{"formula": "Ba4SrAu2S7O", "sg": "Cm", "case": "+3% biaxial strain in the (100) plane", "xc": "HSE06", "calculated band gap [eV]": 1.14}
{"formula": "Ga3NP2", "sg": "Imm2", "case": "+1.6% (001) biaxial strain", "xc": "HSE06", "calculated band gap [eV]": 1.23}
{"formula": "Mg3Be3Se4Te2", "sg": "P3m1", "case": "on the lattice of Cd3Be3Se4Te2", "xc": "r2SCANh", "calculated band gap [eV]": 2.30}
{"formula": "MgZn2In2O6", "sg": "R3m", "case": "(11-20) in-plane biaxial strain of +2%, no out-of-plane cell relaxation", "xc": "HISS", "calculated band gap [eV]": 3.34}
{"formula": "Cu2InBS4", "sg": "I-4", "xc": "HSE06", "calculated band gap [eV]": 2.48}
{"formula": "LiZn2GaO4", "sg": "I-42m", "xc": "HISS", "calculated band gap [eV]": 4.59}
{"formula": "orthorhombic AgCNS", "xc": "r2SCAN", "calculated band gap [eV]": 2.74, "expt.": "AgCNS (C2/c): band gap 3.4 eV (powder, nanostructure, diffuse reflectance)"}
{"formula": "ZrPt2S3Se3", "sg": "P3m1", "xc": "HISS", "calculated band gap [eV]": 0.87}
{"formula": "Sr3Ca3SnS8", "sg": "R-3m", "case": "-1.5% [11-20] uniaxial strain", "xc": "r2SCAN+D3(BJ)-ATM", "calculated band gap [eV]": 1.43}
{"formula": "SrMg2O3", "sg": "Immm", "xc": "DD-RSH-CAM", "calculated band gap [eV]": 6.81}
{"formula": "SrZn2F6", "sg": "C2/m", "xc": "AM05", "calculated band gap [eV]": 4.87}
{"formula": "CuGa3P2Se2", "sg": "P-4m2", "xc": "PBEsol", "calculated band gap [eV]": 0.45}
{"formula": "MgSnP2", "sg": "I-42d", "xc": "HSE06", "calculated band gap [eV]": 2.14}
{"formula": "Hf2TiSe6", "sg": "C2/m", "xc": "LDA", "calculated band gap [eV]": 0.00}
{"formula": "AuCuAl2Se4", "sg": "I-4", "case": "[100], [001] shear strain component = +3.38%", "xc": "r2SCAN", "calculated band gap [eV]": 1.37}
{"formula": "Ga4GeSb2Se", "sg": "I-42m", "xc": "HSE06", "calculated band gap [eV]": 0.62}